Simulation summary

r2SCAN+rVV10 gives TiVN2 (space group R-3m) (+2.4% uniaxial strain along [11-20]) an average DOS within approximately ±0.2 eV of the Fermi level of 0.548 states/eV per atom and a ⟨vF⟩ of 4.465 10⁵ m/s.
DFT-r2SCAN gives Zr2Ir2Al3Ga (space group Cm) an average DOS within approximately ±0.2 eV of the Fermi level of 0.437 states/eV per atom.
r2SCAN+SOC gives Fe4IrTi (space group F-43m) (ferromagnetic alignment) an average DOS within approximately ±0.2 eV of the Fermi level of 0.844 states/eV per atom, a maximum atom-resolved spin moment of 2.479 μ_B and a maximum absolute m_orb over all atomic sites of 0.113 μ_B.
DFT (LDA) predicts that Sn3S3Se2Te (space group P3m1) (-1.6% biaxial strain in the (0001) plane) (remark: doubtful: the average over energy may be far from the value at the Fermi level itself, and can even change the other way) has an average DOS within approximately ±0.2 eV of the Fermi level of 0.168 states/eV per atom.
optB88-vdW+SOC gives Au4GaMg3 (space group P4/mmm) an average DOS within approximately ±0.2 eV of the Fermi level of 0.286 states/eV per atom.
When unstrained Fe3Ge (Pm-3m) is measured, the ordered moment is 2.2 μB (for Fe, by magnetisation measurements). PBEsol+SOC predicts that L12 Fe3Ge (uniaxially strained by +2% along [001]) has an average DOS within approximately ±0.2 eV of the Fermi level of 0.780 states/eV per atom, a maximum atom-resolved spin moment of 2.147 μ_B and a maximum absolute m_orb over all atomic sites of 0.064 μ_B.
r2SCAN+rVV10 predicts that AlOTi2 (space group P63/mmc) has an average DOS within approximately ±0.2 eV of the Fermi level of 0.620 states/eV per atom.
DFT-r2SCAN predicts that IrNi5 (space group P-62m) (under biaxial strain of -1.5% in the (0001) plane) has an average DOS within approximately ±0.2 eV of the Fermi level of 1.174 states/eV per atom, a spin polarization near the Fermi level of -70.25 % and a maximum atom-resolved spin moment of 0.847 μ_B.